Q: What does PBEsol give for TiMo (space group Pm-3m, No. 221)?
A: The V/N is 15.3 A^3/atom.

Task: estimate the PET-OMat-S (machine-learned potential) result for YSc7N8 (space group P4/mmm, No. 123) (remark: without LO-TO splitting).
Answer: top zone-centre optical mode 616 cm⁻¹

Q: What does PBE+U give for CaPrMn4O7 (space group C2, No. 5)?
A: The ΔE_f is -2.41 eV/atom.

Task: estimate the PBEsol result for B2PN (space group P-4m2) (-1.6% biaxial strain in the (001) plane) (remark: without LO-TO splitting).
Answer: top zone-centre optical mode 927 cm⁻¹

Task: estimate the PBE result for K3RbSeO4 (space group R3m, No. 160).
Answer: V/N 23.7 A^3/atom

Task: estimate the PBE result for AgInCuSn (space group Pm, No. 6).
Answer: minimum first-shell coordination distance d_min of Sn 2.610 Å and maximum first-shell bond length around tin 3.328 Å

Task: estimate the LDA result for CdTeO4 (space group F-43m, No. 216) (under 1.5 GPa).
Answer: V/N 29.7 A^3/atom

Task: estimate the LDA result for ordered Ge0.1Si0.9 (space group R3m, No. 160) (+3% (0001) biaxial strain, out-of-plane dimension fixed) (remark: doubtful).
Answer: strain energy 24.81 meV/atom

Q: What does LDA+U give for MnCoF4 (space group Cmmm, No. 65) (ε_[100] = -0.8%, uniaxial)?
A: The largest on-site spin moment is 4.537 Bohr magnetons.

Task: estimate the AM05 result for Al6P5As (space group P3m1) (+2% biaxial strain in the (0001) plane).
Answer: calculated band gap E_g 1.36 eV

Task: estimate the AM05 result for zinc-blende CdTe (space group F-43m) (remark: without LO-TO splitting).
Answer: top zone-centre optical mode 137 cm⁻¹
As measured, CdTe (F-43m) has a highest zone-centre phonon of 141 cm⁻¹ (Raman scattering).

Q: What does PBEsol give for GaAlP2 (space group P3m1) (-3% uniaxial strain along [11-20], other dimensions held)?
A: The mean distance to the closest neighbouring atom is 2.330 Å, the minimum first-shell coordination distance d_min of Ga is 2.329 Å and the maximum first-shell bond length around gallium is 2.348 Å.